TaNbC2 (P-6), at 8 GPa; optB88-vdW; density of states within about 0.4 eV of the Fermi level: 0.559 states/eV per atom
orthorhombic ordered SrHf0.5Ti0.5O3 (Amm2); DFT-r2SCAN; mean electron effective mass: 1.92 m_e
rhombohedral Li2AuPtCd4 (R3m); PET-OMAD-S (machine-learned potential); lowest optical phonon at the zone centre (negative if imaginary): 46.89 cm⁻¹
lonsdaleite (C) (P63/mmc), -4.5% biaxial strain in the (10-10) plane; non-SCC DFTB (tight binding); volume: 5.2 Å³/atom; vs experiment: unstrained C (P63/mmc): volume 5.56 Å³/atom (diffraction)
cubic Li2CuAs (Fm-3m); PW91; volume: 13.7 Å³/atom
trigonal AlWCN (P3m1); PET-OMAD-S (machine-learned potential) (remark: without LO-TO splitting); highest zone-center phonon frequency: 723 cm-1
orthorhombic ordered Ta0.5Nb0.5P (Imm2); DFT-PBE; shear modulus (Hill average): 111.8 GPa; Young's modulus (Hill average): 282.1 GPa
rhombohedral YC3O6H3 (R3m), keeping the NdC3O6H3 lattice; DFT-PBEsol; mean distance to the nearest neighbour: 1.285 Å; mean distance from the Y site to its 9 nearest neighbours: 2.491 Å
monoclinic TaVCN (Cm); DFT-PBE; density of states within about 0.2 eV of the Fermi level: 0.672 states/eV per atom; mean Fermi velocity: 2.444 10⁵ m/s
rhombohedral Al2Se2Te (R3m); PBE+D3(BJ); formation energy: -0.60 eV/atom
rhombohedral SrSiSb (R3), under 0.5 GPa pressure; PET-MAD-S 1.6 (machine-learned potential); volume: 29.6 Å³/atom
tetragonal Mn3Se2 (P4mm); DFT-PBEsol; lattice constant a: 3.603 Å; lattice constant c: 5.804 Å; density: 7.112 g/cm³; mean distance to the nearest neighbour: 2.399 Å; shortest distance from Mn to its first shell of neighbours: 2.374 Å; longest distance from Mn to its first shell of neighbours: 2.571 Å
face-centered cubic Ir; PW91; density of states within about 0.2 eV of the Fermi level: 0.967 states/eV per atom; mean Fermi velocity: 7.573 10⁵ m/s
tetragonal LuTaO4 (P-4m2); SevenNet-0 (machine-learned potential); formation energy: -3.14 eV/atom
tetragonal Li2CdSiS4 (I-4), uniaxial strain ∥ [001]: -3%; PBE+D3(BJ); volume: 20.0 Å³/atom
trigonal AlBAs2 (P3m1); DFT-PBEsol (remark: doubtful: it includes the strain energy of another functional's geometry); formation energy: 0.23 eV/atom